Computed values

* W2MoSe6 (#187), at 1.5 GPa: optB88-vdW theoretical bandgap 0.96 eV
* C13H9NSe (P212121), at 2 GPa: r2SCAN+D3(BJ) unit-cell parameter a 5.549 Å, b 8.485 Å, length of lattice vector c 19.03 Å, crystal density 1.914 g/cc, average nearest-neighbor distance ⟨d_NN⟩ 1.173 Å, minimum distance from C to its nearest neighbors 1.078 Å; vs experiment: C13H9NSe (P212121): a = 5.888, b = 8.761, c = 20.308 Å (163 K, diffraction, on the paper's own axes)
* Lu2CoCuO6 (R-3): hybrid DFT (HSE06) theoretical bandgap 1.91 eV
* InGa4AlAs6 (#25): DFT (r2SCAN) strong-absorption edge at α = 10 × 10⁴ cm⁻¹ 2.182 eV, reflectivity R(λ = 589 nm) 35.79 %, n(589 nm) 3.936, extinction coefficient at 589 nm 0.396, n(193 nm) 1.442, extinction coefficient at 193 nm 2.772
* CS14 (#166), at 1.5 GPa: r2SCAN+D3(BJ) (remark: doubtful) average electron effective mass 0.53 mₑ
* SrPbGe2O6 (Fm-3m), -0.75% uniaxial strain along [111]: vdW-DF3-opt2 strain energy 0.731 meV per atom, σ (uniaxial, tension positive) -2.569 GPa
* BeCd2Te3 (Cmc21), on the lattice of BeHg2Te3: hybrid DFT (HSE06) theoretical direct gap E_g,dir 2.229 eV, median optical excitation energy 5.159 eV
* Eu2PtCuAl4 (#38): DFT (PBEsol) polycrystalline longitudinal elastic wave velocity v_l 4.077 km/s, transverse wave speed c_T in a polycrystalline solid 2.337 km/s, elastic Debye temperature θ_D 286.5 K
* PbMg2Se3 (#11): DFT-LDA m_h* (harmonic average over directions) 0.616 mₑ
* BeCdSnGeP4 (#82): hybrid DFT (HSE06) theoretical bandgap 1.44 eV
* Ta2VSiC4 (#156): PET-OMat-S (machine-learned potential) volume per atom 12.6 A^3/atom
* SrMnSb2 (P4/nmm), +1.5% biaxial strain in the (001) plane: DFT (r2SCAN) net spin moment 0.00 Bohr magnetons per atom
* tetragonal CaTiO3 perovskite, -1.5% uniaxial strain along [001]: PET-OMat-S (machine-learned potential) volume per atom 11.4 A^3/atom; vs experiment: unstrained CaTiO3 (I4/mcm): volume 11.76 Å³/atom (298 K, diffraction)
* LuScCu2O2Se2 (#99), -4.5% uniaxial strain along [110]: SevenNet-0+D3(BJ) (machine-learned potential) strain energy 13.57 meV per atom, σ (uniaxial, tension positive) -6.688 GPa
* IrCuAl2 (#67), -2.4% uniaxial strain along [010], other dimensions held: hybrid DFT (HSE06) electronic density of states near the Fermi level (within about 0.2 eV) 0.054 states/eV per atom, strain energy 9.023 meV per atom, σ (uniaxial, tension positive) -9.243 GPa
* FeNi3S4 (#215), +1% biaxial strain in the (001) plane: DFT (PBEsol) net spin moment 0.07 Bohr magnetons per atom
* Ru4CuAl5 (#123), +1.5% uniaxial strain along [100]: PET-OMAD-S (machine-learned potential) strain energy 1.640 meV per atom, σ (uniaxial, tension positive) 2.659 GPa
* NbPdSi (#62), +2% biaxial strain in the (001) plane, other dimensions held: PET-OMAD-S (machine-learned potential) strain energy 14.79 meV per atom, mean in-plane normal stress in the tension-positive convention 7.664 GPa
* ordered HfIrCoIn0.5Al0.5 (#115): MS0 electronic density of states near the Fermi level (within about 0.2 eV) 0.258 states/eV per atom, spin polarization P close to the Fermi level 96.30 %, largest atomic spin magnetic moment 1.369 μB
* VGa2 (#180): hybrid DFT (HSE06) volume per atom 14.9 A^3/atom
* V2C (#62): SevenNet-l3i5 (machine-learned potential) incompressibility 237 GPa
* MnFe5Ni2 (#139): DFT (r2SCAN) unit-cell parameter a 5.675 Å, length of lattice vector c 5.859 Å, crystal density 7.948 g/cc, average nearest-neighbor distance ⟨d_NN⟩ 2.484 Å
* Ba2MgS3 (#164): DFT (r2SCAN) volume per atom 27.3 A^3/atom
* Mg3Hg2Zn3S8 (P3m1): PET-OMat-S (machine-learned potential) incompressibility 57 GPa